When cristobalite-type GeO$_{2}$ in P4$_{1}$2$_{1}$2 is calculated with PBE+D3(BJ), the calculated bandgap is 3.12 eV. In experiments on GeO2 (amorphous), the optical gap is 5.6 eV (absorption edge, fused glass).
When Sc$_{4}$YN$_{5}$ in I4/mmm is calculated with PBEsol, the calculated bandgap is 0.00 eV.
We ran GW (G₀W₀@PBEsol) on TiSnSr$_{2}$O$_{6}$ in Fm$\bar{3}$m and found that its calculated bandgap is 4.84 eV.
We ran HSE06 on ordered Sn$_{0.5}$Ge$_{0.5}$S$_{0.5}$Te$_{0.5}$ in R3m (remark: doubtful: the step to a band edge, which was taken from another method's bands, may not hold here) and found that its calculated bandgap is 0.25 eV.
We ran WC on a sheet of NbS2 in P63/mmc (2 layers) and found that its calculated bandgap is 0.00 eV. Measurements on bulk NbS2 (P63/mmc) find a band gap of 0 eV (a metal, no gap).
We ran r²SCAN+rVV10 on Sb$_{2}$Se$_{2}$Te in R3m and found that its calculated bandgap is 0.52 eV.
When Cs$_{2}$HF (11$\bar{2}$0) in R$\bar{3}$m (6.5-Å-thick slab) is calculated with HSE06@PBE, the calculated bandgap is 3.14 eV.
We ran PBEsol on a (001)-oriented film of Al$_{2}$Cu$_{3}$ (~8 Å thick ({210} of the parent cubic lattice), outermost Al replaced by Sn) and found that its calculated bandgap is 0.00 eV.
We ran HSE03 on the (11-20) surface of Al2GaNP2 in P3m1 (7.3 Å film) and found that its calculated bandgap is 2.09 eV.
We ran HSE06@PBE on a 2D slab of ordered Sn$_{0.5}$Ge$_{0.5}$SSe in C2/m (1-layer-thick film) and found that its calculated bandgap is 0.90 eV.
We ran HSE06 on ordered NaSbSe$_{1.75}$S$_{0.25}$ in R3m and found that its calculated bandgap is 1.19 eV.
When a 2D slab of BiI3-type FeCl$_{3}$ (2 monolayers) is calculated with rVV10 (remark: not the ground state), the calculated bandgap is 0.36 eV.
We ran PBE on zincblende ScN (1 1 0) (10.3-Å-thick slab) and found that its calculated bandgap is 1.51 eV. In the lab, bulk ScN (rock salt, Fm-3m) shows a band gap of 1.2 eV (ARPES).
When Cu₂CdTiS₄ (100) in I4̄2m, no. 121 (13.6 Å film) is calculated with PBEsol, the calculated bandgap is 0.57 eV.
When Al5GaAs6 in P31m is calculated with HSE06, the calculated bandgap is 2.07 eV.
When GeSi$_{2}$N$_{4}$ (0 1 0) in P2$_{1}$/m (7.4-Å-thick slab) is calculated with SCAN, the calculated bandgap is 1.22 eV.